At the hybrid DFT (HSE06) level, Ga2In2P3As (No. 115) (remark: without LO-TO splitting) shows a maximum zone-center phonon frequency (no LO-TO splitting) of 359 cm^-1.
At the PET-OMAD-S (machine-learned potential) level, rhombohedral TiBaO3 shows a cell volume per atom of 12.8 Å³/atom. When it is measured, the volume is 12.85 Å³/atom (diffraction).
At the PET-OMat-S+D3(BJ) (machine-learned potential) level, Rb4Sn3GeSb2Bi2 (Cm) shows a formation energy from the elements of -0.26 eV atom⁻¹.
At the PET-OMat-S+D3(BJ) (machine-learned potential) level, MgCsSb (No. 129) shows a K_0 of 21 GPa.
At the LAK level, Al4BAs5 (R3m) (remark: doubtful: it includes the strain energy of another functional's geometry) shows a formation energy from the elements of -0.34 eV atom⁻¹.
According to DFT (r2SCAN), In2Sc3LuN6 (No. 156) has a reciprocal of the direction-averaged inverse hole effective mass of 0.434 m_0.
At the DFT (r2SCAN) level, Fe2CrCSn (P4/mmm) (+1.5% uniaxial strain along [001]) shows a density of states within about 0.2 eV of the Fermi energy of 0.670 states/eV per atom, a spin polarization near the Fermi level of -15.58 %, a largest single-site spin moment (m_max) of 2.346 Bohr magnetons, an energy relative to the unstrained structure of 2.220 meV per atom and a uniaxial stress (tension positive) of 3.395 GPa.
At the DFT (LDA) level, Sn4Se3S3 (No. 10) shows a density of states within about 0.4 eV of the Fermi energy of 0.421 states/eV per atom and a mixing energy relative to Sn2Se3 and Sn2S3 in the R-3m structure of 7.202 meV per atom.
According to r2SCAN+SOC, Pd4VTa5 (No. 65) has a density of states within about 0.4 eV of the Fermi energy of 0.746 states/eV per atom and a mixing energy relative to Ta3Pd2 and V3Pd2 in the I4/mmm structure of 1.183 meV per atom.
According to DFT (r2SCAN), Y3MgN (No. 221) has an isotropic Poisson ratio (VRH) of 0.225, a v_L (polycrystal) of 5.745 km s⁻¹, a shear sound speed (polycrystalline) of 3.421 km s⁻¹ and a Debye temperature (elastic) of 395.2 K.
At the DFT (PBEsol) level, WTiCAs (No. 187) shows a room-temperature resistivity of 43.5 μΩ cm.
According to DFT (r2SCAN), TiZrSi2 (No. 26) has a cell volume per atom of 16.3 Å³/atom.
At the WC level, Ag3Cd (Pm-3m) (on the lattice of Ag3In) shows a density of states within about 0.2 eV of the Fermi energy of 0.279 states/eV per atom and a mean Fermi velocity ⟨v_F⟩ of 12.52 10⁵ m/s.
According to DFT (r2SCAN), GaZnY2 (No. 71) has a density of states within about 0.4 eV of the Fermi energy of 0.569 states/eV per atom and a maximum zone-centre vibrational frequency of the computational cell of 190.1 cm^-1.
According to DFT (LDA), Sn9Si (No. 160) has a density of states within about 0.2 eV of the Fermi energy of 0.040 states/eV per atom, a Voigt–Reuss–Hill shear modulus of 29.29 GPa, an E_Hill of 73.16 GPa, an elastic stiffness constant C11 of 91.02 GPa, an elastic stiffness constant C12 of 30.61 GPa and an elastic stiffness constant C13 of 23.74 GPa.
According to DFT (PBEsol), HfCo2Au (P4/mmm) has an elastic stiffness constant C12 of 140.4 GPa, an elastic stiffness constant C13 of 157.1 GPa, an elastic stiffness constant C33 of 295.5 GPa, an elastic stiffness constant C44 of 137.8 GPa, a largest single-site spin moment (m_max) of 0.555 Bohr magnetons and an isotropic Poisson ratio (VRH) of 0.272.
According to PET-OMat-S (machine-learned potential), CdCu2SiSTe2Se (No. 8) has a formation energy from the elements of -0.29 eV atom⁻¹.
According to PBEsol on HSE06 bands + spin-orbit coupling, MgZnSe2 (R3m) (-1.2% biaxial strain in the (0001) plane) has a directionally averaged electron mobility at room temperature of 495.8 cm²/(V s), an average electron mobility μ_e parallel to the strain plane at room temperature of 510.7 cm²/(V s), a 300 K electron mobility, perpendicular to the plane of strain of 465.9 cm²/(V s), a 300 K hole mobility μ_p, avg. over crystal directions of 48.15 cm²/(V s), a hole mobility at room temperature averaged over directions in the strained plane of 64.25 cm²/(V s) and an out-of-plane hole mobility at room temperature (normal to the strain plane) of 15.95 cm²/(V s).
At the DFT (r2SCAN) level, Li3YSc2S3Te3 (P31m) (remark: doubtful) shows a m_e* of 1.55 m_0.
At the optB86b-vdW level, A15 Cr3Pt (Pm-3n) (remark: without LO-TO splitting) shows a maximum zone-center phonon frequency (no LO-TO splitting) of 251 cm^-1.
At the DD-r2SCANH level, Li2KRbSe2 (No. 99) (on the lattice of RbKLi2S2) shows a calculated E_gap of 4.81 eV.
At the DFT (r2SCAN) level, Zn2Au2MgBa (No. 164) (on the lattice of BaMgAu2Al2) (remark: doubtful) shows a bare c-axis plasma frequency ω_p,c of 1.859 eV and a ρλ figure of merit for c-axis transport of 63.16 10⁻¹⁶ Ω m².
According to DSH, rhombohedral perovskite NbKO3 (+0.5% uniaxial strain along [1-100]) (remark: doubtful: the cells may differ in a second way, such as a distortion that only some of them made, so their differences needn't come from the stated change) has a calculated E_gap of 4.64 eV.
According to DFT (PBEsol), Sr2Mg3AsP7 (Cm) (remark: doubtful) has an average ε_∞ of 11.90 and a static refractive index n(0) averaged over directions of 3.450.